Computed values

crystal, symmetry, case, theory, remark, result, experiment
CaIn2SnTe4, P2/m, "neutral Ca interstitial, 32-atom cell", DFT-LDA, -, density of electronic states g(E) within roughly 0.4 eV on either side of the Fermi level 0.379 states/eV per atom, -
Rh6CoCuGa8, I4/mmm, -, r2SCAN meta-GGA, -, crystallographic density Dx 10.10 g cm⁻³; average nearest-neighbour interatomic distance 2.568 Å; unit-cell edge length a 4.220 Å; c lattice constant 23.95 Å; mean bond length at the Co site for 8-fold coordination 2.539 Å; mean bond length at the Cu site for 8-fold coordination 2.539 Å, -
MnSeTe, P3m1, "freestanding sheet, 3-layer-thick film", rVV10, -, energy of cleavage 0.53 J/m², -
Ir2Rh(001), I4/mmm, 11.4 Å thick, DFT (PBEsol), -, surface energy σ 3.43 J/m², -
SrZnC2N4, P21/m, "neutral Zn-site vacancy, supercell of 32 atoms", rVV10, "doubtful: the moment doesn't fit the electron count, so bands are partly filled on this k-mesh", net magnetic moment of the simulation cell (spin only) 1.544 μ_B; maximum site-projected spin moment 0.190 μ_B, -
Ba2PtCuZn6, R-3m, -, PET-OMat-S (machine-learned potential), -, polycrystalline shear modulus in the Voigt-Reuss-Hill approximation 24.47 GPa; Young's modulus E in the Hill approximation 63.90 GPa; elastic modulus C11 88.11 GPa; elastic modulus C12 42.96 GPa; elastic modulus C13 40.18 GPa; elastic modulus C33 73.44 GPa, -
YInO3, Pnma, -, HSE06 hybrid DFT, -, V/N 12.9 Å³ per atom, YInO3 (P63cm): volume = 13.86 Å³/atom (diffraction)
TiIrCoSi, F-43m, "In on the Si site, 1 of 8 replaced", DFT (PBEsol), not the ground state, energy of substitution 1.25 eV, -
GaAl3As2Sb2, P-4m2, "Sn on the Ga site, 1 of 4 replaced", HSE06 hybrid DFT, -, energy of substitution 1.60 eV, -
Ti3Zn2O, P4132, -, HISS, -, density of electronic states g(E) within roughly 0.4 eV on either side of the Fermi level 0.596 states/eV per atom, -
AgBGeO4, I-4, "(100) surface, 4.9 Å film", HSE06 hybrid DFT, -, ionization energy 6.47 eV, -
Ta2W2O11, R-3m, -, r2SCAN+D3(BJ), doubtful, reciprocal of the direction-averaged inverse hole effective mass 2.261 m_0, -
ScBiS3, P21/m, "P on the S site (next to 3 Bi), 1 of 24 replaced", AM05, -, net magnetic moment of the simulation cell (spin only) 1.001 μ_B; maximum site-projected spin moment 0.285 μ_B, -
Sr6SeTe5, C2/m, "(010) surface, 13.9 Å film", HSE12s, -, E_vac − E_CBM 2.48 eV, -
ZnIn2SeS3, Cm, -, PET-OMat-S (machine-learned potential), -, V/N 25.7 Å³ per atom, -
WV2O6, P42/mnm, "Mn substituting for W, 1 in 4", r2SCAN meta-GGA, doubtful, energy of substitution 0.73 eV, -
Sr2Ca2Au, C2/m, "neutral Au-site vacancy, supercell of 30 atoms", r2SCAN meta-GGA, -, average outward breathing displacement of the defect's nearest neighbours -0.030 Å; maximum change in position of a host atom 0.220 Å, -
TaRh2Al, P4/mmm, -, DFT (PBEsol), -, bulk modulus B 237 GPa, -
In3Al3P2Sb4, P1, "neutral Sb-site vacancy (site 3 of 4), supercell of 24 atoms", r2SCAN meta-GGA, -, calculated occupied-unoccupied gap 0.000 eV, -
Mo2VO6, P42/mnm, "neutral Mo-on-vanadium antisite defect, 36-atom supercell, referenced to the pure elements", r2SCAN+rVV10, doubtful: it includes the strain energy of another functional's geometry, E_form 2.33 eV, -
Mn2FeTaO6, R3, "Cr on the Mn site (site 1 of 2), 1 of 8 replaced", r2SCAN+rVV10, -, calculated widest gap in the density of states around EF 0.804 eV; calculated occupied-unoccupied gap 0.000 eV, -
Hf4Co7Ge6, Im-3m, "Cd substituting for Ge, 8.33% Cd", r2SCAN meta-GGA, -, unit-cell edge length a 7.808 Å; average nearest-neighbor distance at the 5-coordinate dopant site 2.612 Å; lattice volume change on a per-atom basis 1.131 %, -
TiTa2NbMo4(11-20), R-3m, 6.8 Å thick, MACE-MPA-0 (machine-learned potential), -, surface energy σ 2.57 J/m², -
Sr2FeTaO6(010), P21/c, 11.2 Å thick, DFT (PBEsol), not the ground state, surface energy σ 1.14 J/m², -